* AlIr2Mn in P4/mmm, no. 123: DFT (PBEsol) cell volume per atom 13.5 Å³/atom
* C2NTi2V in C2/m, no. 12: SOGGA11 cell volume per atom 9.7 Å³/atom
* O3S in P2_1/c, no. 14, (010) biaxial strain, ε = +1%: r2SCAN+rVV10 cell volume per atom 12.9 Å³/atom [lab value: unstrained O3S (P21/c): volume = 13.78 Å³/atom (diffraction)]
* CaSb2Zr in Cm, no. 8: SG4 cell volume per atom 27.5 Å³/atom
* GaNbZr in I4/mmm, no. 139: DFT (r2SCAN) cell volume per atom 18.9 Å³/atom
* CNbZr in R3m, no. 160: PET-OMAD-S (machine-learned potential) cell volume per atom 15.3 Å³/atom
* GePd in P2_13, no. 198: DFT (r2SCAN) cell volume per atom 15.7 Å³/atom [lab value: GePd (Pnma): volume = 15.75 Å³/atom (diffraction)]
* CaCd2Sr in Fm-3m, no. 225: DFT (LDA) cell volume per atom 27.7 Å³/atom
* CuBS2 in I-42d, +3% biaxial strain in the (110) plane: PET-OMat-S (machine-learned potential) cell volume per atom 14.8 Å³/atom
* CuI2Li4N in Immm, no. 71: rev-vdW-DF2 cell volume per atom 20.3 Å³/atom
* Cd3Mg2S3Te2 in R3m, no. 160, uniaxial strain ∥ [11-20]: +0.8%: DFT (r2SCAN) cell volume per atom 28.3 Å³/atom
* Al3AsPSb in C222, no. 21, uniaxial strain ∥ [010]: -1%: PET-OMat-S (machine-learned potential) cell volume per atom 24.6 Å³/atom